First-principles data

PET-MAD-S 1.6 (machine-learned potential) predicts that TiSiC2 (space group P3m1) (remark: without LO-TO splitting) has a maximum zone-center phonon frequency (no LO-TO splitting) of 878 1/cm. PBE+D3(BJ) predicts that ZnSe (zinc(II) selenide) (space group No. 129) (ε_biax = +1.5% in the (001) plane) (remark: without LO-TO splitting) has a maximum zone-center phonon frequency (no LO-TO splitting) of 235 1/cm. In the lab, unstrained ZnSe (zincblende, F-43m) shows a highest zone-centre phonon of 207 cm⁻¹ (Raman scattering). GGA-PBE predicts that B2 NbRu (space group Pm-3m) (remark: without LO-TO splitting) has a maximum zone-center phonon frequency (no LO-TO splitting) of 124 1/cm. SevenNet-l3i5 (machine-learned potential) gives RbAgGeF6 (space group No. 156) (remark: without LO-TO splitting) a maximum zone-center phonon frequency (no LO-TO splitting) of 561 1/cm. CHGNet 0.3.0 (machine-learned potential) gives LaV2BiO6 (space group R32) (remark: without LO-TO splitting) a maximum zone-center phonon frequency (no LO-TO splitting) of 689 1/cm. MACE-MPA-0 (machine-learned potential) predicts that TiNb3Ir8 (space group No. 115) (remark: without LO-TO splitting) has a maximum zone-center phonon frequency (no LO-TO splitting) of 267 1/cm. WC gives LiH2OCl (space group No. 63) (ε_biax = +1.5% in the (100) plane) (remark: without LO-TO splitting) a maximum zone-center phonon frequency (no LO-TO splitting) of 3242 1/cm. MACE-MPA-0 (machine-learned potential) gives ordered AuIn0.5Al1.5 (space group No. 42) (remark: without LO-TO splitting) a maximum zone-center phonon frequency (no LO-TO splitting) of 256 1/cm.